DFT results

When GeSiO4 (P21) is calculated with LDA (remark: doubtful: it includes the strain energy of another functional's geometry), the heat of formation is -2.4 eV per atom. We ran HSE06 on a neutral titanium vacancy (V(Ti)) in TiLi5P3 (P-1) (36 atoms per supercell) and found that its calculated largest gap near E_F is 0.984 eV, its calculated energy separation between the highest filled and lowest empty states is 0.000 eV, its total spin moment per cell is 2 μ_B and its largest local magnetic moment (spin contribution) is 0.516 μ_B. We ran PBEsol on a film, in (010) orientation, of Al2Ni3Be (≈12-Å-thick layer, film plane {110} in the underlying cubic frame, outermost Al exchanged for In) and found that its calculated band gap is 0.0 eV. When the (001) facet of Ta2O5 (C2/m) (t_film = 10.3 Å) is calculated with MACE-MPA-0 (machine-learned potential), the surface energy is 0.8 J/m². We ran r2SCAN on a neutral platinum-on-germanium antisite defect (Pt(Ge)) (9-fold site) in PtZrGe2 (Pmn2_1) (32 atoms per supercell) and found that its density of states within about 0.4 eV of the Fermi energy is 0.362 states/eV per atom. When an antimony-for-tellurium substitution (Sb(Te)) (site 2 of 3) in W4S5Te3 (P3m1) (11.1% Sb doping) is calculated with rev-vdW-DF2, the lattice parameter a is 3.279 Å, the lattice parameter c is 26.28 Å, the average distance from the dopant site to its 3 nearest neighbors is 2.800 Å and the volume change per atom is -0.508 %. When a 2D slab of SnZrTe4 (P2/m) (layer count 2) is calculated with PBE+D3(BJ), the density of states within about 0.2 eV of the Fermi energy is 0.356 states/eV per atom. We ran PET-OMat-S+D3(BJ) (machine-learned potential) on a neutral native tin interstitial (Sn(i)) in Janus SnSSe (P3m1) ((0001) biaxial strain ε = +0.8%, 27-atom cell, relative to the pure elements) and found that its E_form is 0.6 eV. We ran MACE-MPA-0 (machine-learned potential) on the (100) facet of FeCrAs (P4/nmm) (t_film = 5.4 Å) and found that its surface energy is 1.4 J/m². When the (100) surface of LaSbTe (P4/nmm) (8.8 Å film) is calculated with PBEsol (remark: doubtful: the gap is so narrow that the bands may be crossed or inverted), the calculated E_g (direct) is 0.176 eV. When a gallium-for-silicon substitution (Ga(Si)) (site 2 of 7) in 21R-SiC (R3m) (14.3% Ga doping) is calculated with PBEsol, the lattice parameter a is 3.090 Å, the lattice parameter c is 53.90 Å, the average distance from the dopant site to its 4 nearest neighbors is 1.999 Å and the volume change per atom is 2.523 %. When a neutral Zn-on-Mn antisite in MnZnS2 (Cm) (32-atom cell, from the pure elements) is calculated with AM05 (remark: doubtful: it includes the strain energy of another functional's geometry), the E_form is -0.5 eV. We ran r2SCAN on Al5Ga3Sb7As (P1) and found that its harmonic average of the effective mass of holes over crystal directions is 0.137 m_0 and its formation energy referenced to the Cm phases of Ga3Al5Sb8 and Ga3Al5As8 is 16.76 meV/atom. When TlCr2 (I4/mmm) is calculated with r2SCAN, the volume is 15 Å³ per atom. When Ga substituting for Ti in Ti3Si3N8 (P-6) (1 in 6) is calculated with LDA (remark: doubtful: the moment doesn't fit the electron count, so bands are partly filled on this k-mesh), the total spin moment per cell is 0.795 μ_B and the largest local magnetic moment (spin contribution) is 0.150 μ_B. We ran r2SCAN on the (010) facet of AlScN2 (Pna2_1) (t_film = 6.8 Å) and found that its IP is 4.7 eV. We ran LDA on the (111) facet of cuprite Cu2O (t_film = 7.5 Å) and found that its IP is 5.3 eV. In experiments on it, the ionisation energy is 5.62 eV (cuprite, simple cubic, (111) face, 300 K, photoemission with 6 eV laser light). When a film, in (311) orientation, of Sr (~8 Å thick) is calculated with HSE06, the calculated band gap is 0.0 eV. We ran PET-OMat-S (machine-learned potential) on the (10-10) facet of HfScSi (P6_3/mmc) (t_film = 4.0 Å) and found that its surface energy is 1.3 J/m². We ran SevenNet-l3i5 (machine-learned potential) on a neutral nickel vacancy (V(Ni)) in NiCoSi4 (R-3m) (relative to the pure elements, supercell of 24 atoms) and found that its E_form is 1.6 eV. We ran PET-OMat-S (machine-learned potential) on BiInCs2Cl6 (Fm-3m) and found that its volume is 38 Å³ per atom. We ran r2SCAN+D3(BJ) on a 2D slab of SnPb3I8 (P2/m) (layer count 2) and found that its IP is 6.2 eV. We ran LDA on a neutral carbon vacancy (V(C)) (site 1 of 2) in graphite (C) (P6_3/mmc) (relative to the pure elements, supercell of 36 atoms) (remark: doubtful: it includes the strain energy of another functional's geometry) and found that its E_form is 8.2 eV. We ran PBEsol on the (001) facet of NiTiSi (P4/nmm) (t_film = 18.6 Å) and found that its work function φ is 3.3 eV.